DFT results

1. CN₃Ta₄ (space group R3̄m, #166), at 7.5 GPa: PBEsol length of lattice vector a 3.089 Å, unit cell dimension c 30.30 Å, density 15.48 g/cm3, average nearest-neighbor distance 2.167 Å, d_min(N–first shell) 2.159 Å, longest N bond length in the first coordination shell 2.235 Å
2. GeHfO₈SiZr (space group I4̄, #82): PBE length of lattice vector a 4.837 Å, unit cell dimension c 10.63 Å, density 6.654 g/cm3, average nearest-neighbor distance 1.800 Å, d_min(O–first shell) 1.674 Å, longest O bond length in the first coordination shell 1.786 Å
3. Na4CrFe3O8 (space group P-1): PBE+U length of lattice vector a 5.285 Å, lattice constant b 5.689 Å, unit cell dimension c 6.110 Å
4. CdI2-type Br₂Fe (space group P3̄m1, #164): rev-vdW-DF2 length of lattice vector a 3.674 Å, unit cell dimension c 6.214 Å, density 4.930 g/cm3, average nearest-neighbor distance 2.602 Å, d_min(Fe–first shell) 2.602 Å, longest Fe bond length in the first coordination shell 2.602 Å; vs measured: a = 3.75 Å (CdI2 type), density = 4.636 g/cm³ (C6)
5. NbS2 (space group P63/mmc), at 8 GPa: PBE+D3(BJ) length of lattice vector a 3.227 Å, unit cell dimension c 11.18 Å, density 5.172 g/cm3, average nearest-neighbor distance 2.433 Å, minimum pair distance r_min around Nb sites 2.433 Å; vs measured: NbS2 (P63/mmc) at ambient pressure: a = 3.32, c = 11.97 Å (powder X-ray diffraction); NbS2 (hexagonal, P63/mmc) at ambient pressure: density = 4.41 g/cm³
6. B₃C₃MoNb₅ (space group P3m1, #156), at 5 GPa: r2SCAN length of lattice vector a 3.244 Å, unit cell dimension c 14.96 Å, density 7.659 g/cm3, average nearest-neighbor distance 2.195 Å, d_min(B–first shell) 2.053 Å, longest B bond length in the first coordination shell 2.635 Å
7. SrAg4PSb (space group R3m), -1% biaxial strain in the (0001) plane: PBEsol length of lattice vector a 4.504 Å, unit cell dimension c 24.60 Å, density 7.747 g/cm3, average nearest-neighbor distance 2.725 Å, d_min(Sr–first shell) 3.155 Å, longest Sr bond length in the first coordination shell 3.851 Å
8. CdO₆Sn₅ (space group Cm, #8), at 10 GPa: PBE+D3(BJ) length of lattice vector a 9.918 Å, lattice constant b 5.265 Å, unit cell dimension c 6.803 Å, density 7.575 g/cm3, average nearest-neighbor distance 2.161 Å
9. C₂GeTi (space group P6₃mc, #186): LDA length of lattice vector a 3.232 Å, unit cell dimension c 10.76 Å, density 4.929 g/cm3, average nearest-neighbor distance 1.982 Å, d_min(C–first shell) 1.969 Å, longest C bond length in the first coordination shell 2.043 Å
10. Ge₂N₂O (space group Cmc2₁, #36), -2.4% (100) biaxial strain: PBEsol length of lattice vector a 9.467 Å, lattice constant b 5.656 Å, unit cell dimension c 5.019 Å, density 4.678 g/cm3, average nearest-neighbor distance 1.801 Å, d_min(O–first shell) 1.781 Å; vs measured: Ge2N2O (Cmc21): a = 9.312, b = 5.755, c = 5.105 Å (time-of-flight neutron diffraction, on the paper's own axes)
11. Au₃Co₉NiSm (space group Fmm2, #42): PBE length of lattice vector a 11.58 Å, lattice constant b 11.77 Å, unit cell dimension c 11.72 Å
12. AgGaH₆K₂ (space group Fm3̄m, #225): PBEsol length of lattice vector a 7.750 Å, density 3.736 g/cm3, average nearest-neighbor distance 2.060 Å, d_min(H–first shell) 1.874 Å, longest H bond length in the first coordination shell 2.001 Å
13. Al2SeS (space group P-6m2), +0.75% biaxial strain in the (0001) plane: PBE+D3(BJ) length of lattice vector a 3.663 Å, unit cell dimension c 15.92 Å, density 2.961 g/cm3, average nearest-neighbor distance 2.389 Å, d_min(Se–first shell) 2.434 Å, longest Se bond length in the first coordination shell 2.434 Å
14. BaSrRu2O6 (space group Amm2), +0.5% uniaxial strain along [001]: PBEsol length of lattice vector a 7.448 Å, lattice constant b 3.245 Å, unit cell dimension c 10.38 Å, density 6.928 g/cm3, average nearest-neighbor distance 2.109 Å, d_min(Ru–first shell) 1.932 Å
15. ordered CdS₀.₅Te₀.₅ (space group P3m1, #156), -0.75% (0001) biaxial strain: PBEsol length of lattice vector a 4.305 Å, unit cell dimension c 7.172 Å, density 5.547 g/cm3, average nearest-neighbor distance 2.586 Å, d_min(Cd–first shell) 2.509 Å, longest Cd bond length in the first coordination shell 2.801 Å
16. AlCo (space group Cm, #8), -1% (010) biaxial strain: PBEsol length of lattice vector a 8.780 Å, lattice constant b 2.731 Å, unit cell dimension c 6.137 Å, density 6.115 g/cm3, average nearest-neighbor distance 2.414 Å, d_min(Co–first shell) 2.392 Å; vs measured: unstrained AlCo (Pm-3m): density = 6.1 g/cm³
17. Li₈O₆V (space group R3̄, #148): PBEsol length of lattice vector a 5.312 Å, unit cell dimension c 14.80 Å, density 2.789 g/cm3, average nearest-neighbor distance 1.908 Å, d_min(Li–first shell) 1.871 Å, longest Li bond length in the first coordination shell 2.460 Å
18. RuFe (space group Cmmm): PBE length of lattice vector a 2.862 Å, lattice constant b 4.373 Å, unit cell dimension c 4.235 Å, density 9.834 g/cm3, average nearest-neighbor distance 2.556 Å, minimum pair distance r_min around Ru sites 2.556 Å
19. TaNbCo4 (space group R-3m), spins ferromagnetic: PBEsol length of lattice vector a 4.704 Å, unit cell dimension c 23.05 Å, density 11.49 g/cm3, average nearest-neighbor distance 2.485 Å
20. MgO₅Sn₂ (space group Cmcm, #63), at 5 GPa: PBEsol length of lattice vector a 3.913 Å, lattice constant b 10.27 Å, unit cell dimension c 10.10 Å, density 5.593 g/cm3, average nearest-neighbor distance 2.001 Å, average distance from the Sn site to its 6 nearest neighbors 2.069 Å
21. Ge₂O₈TiZr (space group P2, #3): r2SCAN length of lattice vector a 5.369 Å, lattice constant b 5.387 Å, unit cell dimension c 5.521 Å, density 4.903 g/cm3, average nearest-neighbor distance 1.907 Å, β (conventional cell) 119.0 degrees
22. ReS₄W (space group P6̄m2, #187), at 1 GPa: rVV10 length of lattice vector a 3.228 Å, unit cell dimension c 12.11 Å, density 7.572 g/cm3, average nearest-neighbor distance 2.430 Å
23. Co₃Cu₂ (space group Immm, #71), -0.8% [100] uniaxial strain: LDA length of lattice vector a 2.415 Å, lattice constant b 3.532 Å, unit cell dimension c 12.11 Å, density 9.765 g/cm3, average nearest-neighbor distance 2.408 Å, d_min(Cu–first shell) 2.406 Å
24. ordered Cd₀.₅Mg₀.₅Te (space group P3m1, #156), at 1.5 GPa: PBEsol length of lattice vector a 4.511 Å, unit cell dimension c 7.362 Å, density 5.016 g/cm3, average nearest-neighbor distance 2.757 Å, average distance from the Mg site to its 4 nearest neighbors 2.751 Å
25. CLi (space group Immm, #71): PBEsol length of lattice vector a 3.573 Å, lattice constant b 4.808 Å, unit cell dimension c 5.307 Å, density 1.381 g/cm3, average nearest-neighbor distance 1.719 Å, minimum pair distance r_min around Li sites 2.180 Å; vs measured: a = 3.652, b = 4.831, c = 5.434 Å (diffraction, on the paper's own axes), density = 1.31 g/cm³ (orthorhombic, X-ray)
26. CaCdHg₆S₈ (space group P4̄2m, #111), at 8 GPa: PBE length of lattice vector a 5.778 Å, unit cell dimension c 11.62 Å, density 6.901 g/cm3, average nearest-neighbor distance 2.494 Å, d_min(Ca–first shell) 2.603 Å, longest Ca bond length in the first coordination shell 2.603 Å
27. Au₂CoCu (space group C2/m, #12), +2% (100) biaxial strain: PBEsol length of lattice vector a 8.505 Å, lattice constant b 2.796 Å, unit cell dimension c 4.996 Å, density 14.68 g/cm3, average nearest-neighbor distance 2.648 Å, d_min(Cu–first shell) 2.648 Å
28. Br₂Cl₆TaY (space group P1, #1), +0.5% [001] uniaxial strain: PBE+D3(BJ) length of lattice vector a 6.324 Å, lattice constant b 6.339 Å, unit cell dimension c 7.573 Å, density 3.630 g/cm3, average nearest-neighbor distance 2.420 Å, d_min(Br–first shell) 2.529 Å
29. TiTa7Al2C6 (space group P3m1), -1% biaxial strain in the (0001) plane: r2SCAN length of lattice vector a 3.089 Å, unit cell dimension c 24.31 Å, density 11.91 g/cm3, average nearest-neighbor distance 2.259 Å, d_min(C–first shell) 2.108 Å, longest C bond length in the first coordination shell 2.241 Å
30. alpha-SiZr: PBE length of lattice vector a 7.018 Å, lattice constant b 3.804 Å, unit cell dimension c 5.322 Å, density 5.577 g/cm3, average nearest-neighbor distance 2.610 Å, d_min(Si–first shell) 2.477 Å; vs measured: a = 6.968, b = 3.778, c = 5.291 Å (diffraction, on the paper's own axes), density = 5.66 g/cm³ (FeB type)
31. Ag₃Ni₃Sn₂ (space group Pm, #6): PBE length of lattice vector a 5.368 Å, lattice constant b 4.396 Å, unit cell dimension c 5.543 Å, density 9.370 g/cm3, average nearest-neighbor distance 2.627 Å, β (conventional cell) 93.19 degrees
32. Sb₂Te₃ (space group R3̄m, #166), +1% (0001) biaxial strain: PBE+D3(BJ) length of lattice vector a 4.317 Å, unit cell dimension c 29.50 Å, density 6.553 g/cm3, average nearest-neighbor distance 3.045 Å, d_min(Te–first shell) 3.016 Å, longest Te bond length in the first coordination shell 3.159 Å; vs measured: unstrained Sb2Te3 (R-3m): density = 6.5 g/cm³ (300 K); unstrained Sb2Te3 (tellurantimony, R-3m): a = 4.258, c = 30.516 Å